Hf4GaC2As (space group P-6m2)
functional: r2SCAN
theoretical energy gap: 0.0 eV

Ti6O (space group Cmmm)
functional: r2SCAN
theoretical energy gap: 0.0 eV

Zr6FeZn5 (space group Immm)
functional: r2SCAN
theoretical energy gap: 0.0 eV

Na2CdCoO4 (space group I-4)
functional: HSE06
theoretical energy gap: 2.5 eV

fluorite PuO2
functional: HSE06
theoretical energy gap: 3.0 eV
expt.: PuO2 (Fm-3m): optical gap 2.8 eV (give or take 0.1, from a fit that assumes a direct gap, at room temperature, by optical absorption, on an epitaxial film)

C14H14CdN2O5 (space group P-1)
functional: r2SCAN+rVV10
theoretical energy gap: 3.5 eV

TlCu2ZrCl8 (space group P-1)
functional: r2SCAN+rVV10
theoretical energy gap: 0.4 eV

Sr2La2MgRuO8 (space group P4/mmm)
functional: HSE06
theoretical energy gap: 0.0 eV